DFT results

formula  symmetry  system  theory  remark  result  experiment
AlNbCP  P3m1, #156  -  PBEsol  without LO-TO splitting  highest zone-center phonon 621 cm-1  -
zinc-blende InP  -  -1.2% [110] uniaxial strain  Vashishta (force field)  -  energy relative to the unstrained cell 0.962 meV/atom; uniaxial stress, positive in tension -1.016 GPa  -
B2 MgAg  -  -  EAM (force field)  -  volume 19.7 Å³/atom  volume = 18.16 Å³/atom (diffraction)
perovskite KMgF₃  Pm3̄m, #221  +2.4% (001) biaxial strain, out-of-plane dimension fixed  PBEsol  -  mean in-plane stress, positive in tension 3.755 GPa  -
cassiterite (SnO₂)  -  -  mBJ  -  hole mass (harmonic mean over directions) 1.727 m_e  -
Mg2GeO4  Fd-3m  +2.25% biaxial strain in the (001) plane  HSE06@PBE  -  calculated smallest direct gap 4.899 eV  Mg2GeO4 (spinel, Fd-3m): optical gap = 5.1 eV (film, spectroscopic ellipsometry)
ScH₂  Fm3̄m, #225  in the TiH₂ lattice  PW91  -  calculated band gap 0.00 eV  -
W₂Ag  I4/mmm, #139  -  PBE  -  volume 16.5 Å³/atom  -
fcc Au  -  biaxial ε_∥ = -1%, (001) plane  PBEsol  doubtful  energy relative to the unstrained cell -0.181 meV/atom  -
ScAlN₂  P4/mmm, #123  +1.2% [110] uniaxial strain  WC  -  hole mass (harmonic mean over directions) 0.279 m_e  -
Al2PAs  R-3m  -  LDA  -  formation energy -0.32 eV/atom  -
Ga3AlSb4  P-43m  -  LDA  -  calculated smallest direct gap 0.395 eV  -
antifluorite Li₂S  Fm3̄m, #225  biaxial ε_∥ = -1.5%, (110) plane  PET-MAD-S 1.6 (machine-learned potential)  without LO-TO splitting  highest zone-center phonon 392 cm-1  unstrained Li2S (Fm-3m): highest zone-centre phonon = 373 cm⁻¹ (powder, Raman spectroscopy)
Cd2SSe  P-4m2  +2% uniaxial strain along [001], other dimensions held  GLLB-SC  -  hole mass (harmonic mean over directions) 0.314 m_e  -
CaMg2Sb2  P-3m1  -  WC  -  electron effective mass 0.30 m_e  -
w-BN  P6₃mc, #186  at a pressure of 7.5 GPa  PBEsol  -  volume 5.8 Å³/atom  BN (F-43m) at ambient pressure: volume = 5.91 Å³/atom (diffraction)